Experimentally, CaNb2O6 (Pbcn) has a formation enthalpy of -2675.2 kJ/mol (298 K). We ran r2SCAN meta-GGA on trigonal calcium niobium oxide CaNb2O6 (space group P-3, no. 147) and found that its formation enthalpy is -3.1 eV per atom.
We ran r2SCAN+rVV10 on LaBe2N2 (space group P4/mbm) and found that its formation enthalpy is -1.3 eV per atom.
When rhombohedral copper hafnium selenide Cu4HfSe4 (space group R3m, no. 160) is calculated with r2SCANh, the formation enthalpy is -0.6 eV per atom.
When SrCu2O3 (space group Cmmm) is calculated with r2SCAN+U+rVV10, the formation enthalpy is -1.6 eV per atom.
When rhombohedral Cd-Bi compound Cd5Bi2 (space group R-3m, no. 166) is calculated with r2SCAN+D4, the formation enthalpy is 0.1 eV per atom.
In experiments on InSe (R3m), the formation enthalpy is -118 kJ/mol (at 298 K). When rhombohedral indium selenide InSe (space group R3m, no. 160) is calculated with HSE06+D3, the formation enthalpy is -0.6 eV per atom.
When tetragonal barium scandium oxide Ba4ScO4 (space group I4/m, no. 87) is calculated with DFT (PBEsol), the formation enthalpy is -2.3 eV per atom.
We ran r2SCAN meta-GGA on tetragonal Ti-Ru-Os compound Ti4RuOs3 (space group P4/mmm, no. 123) and found that its formation enthalpy is -0.8 eV per atom.
We ran r2SCAN meta-GGA on tetragonal magnesium vanadium oxide Mg2VO3 (space group I4/mmm, no. 139) and found that its formation enthalpy is -2.7 eV per atom.
When (OF2)(SF6) (space group Cc) is calculated with r2SCAN+rVV10, the formation enthalpy is -1.4 eV per atom.
We ran r2SCAN+rVV10 on tetragonal scandium zirconium antimonide ScZrSb2 (space group P4/mmm, no. 123) and found that its formation enthalpy is -0.9 eV per atom.
When Lu4TiSn3O14 (space group R-3m) is calculated with r2SCAN meta-GGA, the formation enthalpy is -3.0 eV per atom.
We ran r2SCAN+rVV10 on SrCa(O2)2 (space group C2) and found that its formation enthalpy is -2.2 eV per atom.
We ran r2SCAN+rVV10 on tetragonal copper gold tantalum telluride CuAu2TaTe4 (space group P-42m, no. 111) and found that its formation enthalpy is -0.2 eV per atom.
In the lab, CdTe (F-43m) shows a formation enthalpy of -24.3 kcal/mol (298 K). When cubic cadmium telluride CdTe (space group Pa-3, no. 205) is calculated with r2SCAN+rVV10, the formation enthalpy is -0.5 eV per atom.
When orthorhombic Hf4Be2GeSiTe2 (space group Pmm2, no. 25) is calculated with r2SCAN+rVV10, the formation enthalpy is -0.8 eV per atom.